compound & space group & case & measured & functional & remark & result \\
\hline
B6 Mo2 W1 & No. 166 & - & - & DFT (PBEsol) & doubtful: the cell and its end members may not have kept one structure & energy of mixing from MoB2 and WB2 in the P6/mmm structure -13.94 meV/atom \\
Mg2 Si1 & No. 225 & uniaxial ε_[001] = +2.4%, ε⊥ = 0 & unstrained Mg2 Si1 (Fm-3m): smallest direct gap 2.17 eV (roughly, at 77 K, by reflectivity) & mTASK & - & calculated smallest direct gap 3.005 eV \\
Be1 Cd1 S1 Se1 & No. 31 & under biaxial strain of +2.4% in the (001) plane & - & DFT (r2SCAN) & - & static dielectric constant 9.3 \\
Ag3 Na1 Se4 Ti1 & No. 215 & - & - & DFT (PBEsol) & - & bulk modulus 36 GPa \\
YCo2NiB & P4/mmm & on the lattice of YRh2NiB & - & hybrid DFT (HSE06) & doubtful; without LO-TO splitting & highest zone-center phonon frequency 588 cm⁻¹ \\
Al1 Ba2 Nb1 O6 & No. 225 & - & - & DFT (PBEsol) & without LO-TO splitting & highest zone-center phonon frequency 760 cm⁻¹ \\
half-Heusler MgAuSn & - & - & volume 21.95 Å³/atom (diffraction) & MS2 & - & volume 22.0 Å³ per atom \\
As2 Cu1 Ga3 Te2 & No. 115 & under biaxial strain of +1% in the (110) plane & - & DFT (r2SCAN) & - & volume 25.2 Å³ per atom \\
Ag1 Cu1 Si1 Te4 Zn1 & No. 82 & - & - & HSE03+SOC & - & calculated smallest direct gap 0.594 eV; hole mass (harmonic mean over directions) 0.163 m_e; shear modulus (Hill average) 20.92 GPa; Young's modulus (Hill average) 54.75 GPa; elastic constant C11 66.11 GPa; elastic constant C12 38.48 GPa \\
Ga2AlAs3 & P3m1 & - & - & DFT (PBEsol) & without LO-TO splitting & highest zone-center phonon frequency 374 cm⁻¹ \\
Cu2CrS4 & P-42m & +1% biaxial strain in the (001) plane & - & hybrid DFT (HSE06) & - & calculated smallest direct gap 1.326 eV \\
filled β-cristobalite-type CsTaN2 & - & - & - & PET-OMat-S (machine-learned potential) & - & shear modulus (Hill average) 29.92 GPa; Young's modulus (Hill average) 81.77 GPa; elastic constant C11 127.8 GPa; elastic constant C12 89.22 GPa; elastic constant C44 40.16 GPa; Poisson's ratio (Hill average) 0.366 \\
TiRuNiAl & F-43m & on the lattice of TiFeNiAl & - & hybrid DFT (HSE06) & - & density of states within about 0.2 eV of the Fermi level 0.202 states/eV per atom; spin polarisation near the Fermi level 99.84 %; largest spin moment on one atom 0.738 μB \\
SrCu3S3O & Pm & - & - & hybrid DFT (HSE06) & - & volume 19.8 Å³ per atom \\
Hf2 Mo3 Pt1 & No. 166 & - & - & PET-OMAD-S (machine-learned potential) & - & bulk modulus 205 GPa \\
Al1 Cu1 Te2 & No. 122 & - & band gap 2.06 eV (chalcopyrite, 300 K) & DFT (r2SCAN) & - & calculated band gap 1.70 eV \\
A15 V3Ir & No. 223 & under biaxial strain of +2.4% in the (111) plane & unstrained V3Ir (Pm-3n): volume 13.70 Å³/atom (diffraction) & r2SCAN+D3(BJ) & - & volume 13.6 Å³ per atom \\
Ag1 Cl5 F1 Sn1 Tl1 & No. 1 & - & - & LAK & doubtful: it includes the strain energy of another functional's geometry & energy of mixing from AgTlSnF6 and AgTlSnCl6 in the P312 structure -19.38 meV/atom \\
Cd2Zn4S3Se3 & P3m1 & +0.5% biaxial strain in the (10-10) plane & - & Stillinger-Weber (force field) & - & energy relative to the unstrained cell 0.441 meV/atom; mean in-plane stress, positive in tension 0.625 GPa \\
C1 La2 Ni1 Zn1 & No. 123 & - & - & PET-OMat-S (machine-learned potential) & - & shear modulus (Hill average) 36.15 GPa; Young's modulus (Hill average) 94.26 GPa; elastic constant C11 143.9 GPa; elastic constant C12 41.46 GPa; elastic constant C13 33.72 GPa; elastic constant C33 224.7 GPa \\
Ge1 S2 & No. 152 & - & - & hybrid DFT (HSE06) & - & calculated smallest direct gap 3.080 eV \\
Cd2 Hg2 Se5 Zn1 & No. 8 & - & - & PET-MAD-S 1.6 (machine-learned potential) & without LO-TO splitting & highest zone-center phonon frequency 204 cm⁻¹ \\
Gd3 Mg1 O1 & No. 166 & - & - & DFT (r2SCAN) & - & net magnetic moment 0.00 μB per atom \\
Cd2 Mg3 O5 & No. 12 & cell parameters taken from Mg3Zn2O5 & - & hybrid DFT (HSE06) & - & calculated smallest direct gap 4.115 eV \\
At3 Cs1 Rb2 & No. 164 & under biaxial strain of -0.5% in the (0001) plane & - & LDA (VWN) & - & calculated band gap 2.77 eV \\
Cu1 Li3 & No. 25 & - & - & r2SCAN+D4 & - & formation energy 0.09 eV per atom \\
Cu2 Fe1 Ir1 & No. 99 & - & - & hybrid DFT (HSE06) & not the ground state & calculated band gap 0.00 eV \\
Ba2LaAsO6 & C2/m & - & - & DFT (LDA) & doubtful: it includes the strain energy of another functional's geometry & formation energy -2.85 eV per atom \\
Ba1 Mg1 O2 & No. 129 & - & - & vdW-DF3-opt2 & doubtful & hole mass (harmonic mean over directions) 1.534 m_e \\
Cd1 Mg1 S4 Zn2 & No. 38 & - & - & DFT (LDA) & - & volume 21.0 Å³ per atom \\
B4 Ta1 Zr1 & No. 191 & - & - & PET-OMAD-S (machine-learned potential) & - & bulk modulus 230 GPa \\
Hg1 Te1 & No. 154 & under biaxial strain of -1% in the (11-20) plane & unstrained Hg1 Te1 (F-43m): density 8.17 g/cm³ & hybrid DFT (HSE06) & - & lattice constant a 4.678 Å; lattice constant c 10.22 Å; density 8.364 g/cm³; mean distance to the nearest neighbour 2.700 Å; shortest distance from Hg to its first shell of neighbours 2.700 Å; longest distance from Hg to its first shell of neighbours 2.701 Å \\